First-principles data

crystal, space group, system, expt., theory, cell volume per atom [A^3/atom]
Pb3SnSe4, P4/mmm, -, -, DFT (LDA), 26.9
zinc-blende MgS, -, -, MgS (Fm-3m): volume 17.61 Å³/atom (diffraction), DFT (r2SCAN), 22.6
MgGa2Se3Te, P1, -0.75% uniaxial strain along [010], -, DFT-PBEsol, 26.5
GaAl2P3, Imm2, -, -, DFT-PBEsol, 20.4
ordered Sn2Te2Se0.5S0.5, "P2/m, no. 10", -, -, DFT (LDA), 27.5
Zn3S2Te, I-4m2, -0.5% uniaxial strain along [001], -, PET-OMat-S (machine-learned potential), 23.1
ordered In0.2Ga0.6Al0.2N, "R3m, no. 160", "biaxial ε_∥ = -1.6%, (0001) plane", -, DFT (r2SCAN), 11.7
RbB2NbO6, "R-3, no. 148", -, RbB2NbO6 (Pc): volume 13.71 Å³/atom (diffraction), r2SCAN+D3(BJ)-ATM, 12.9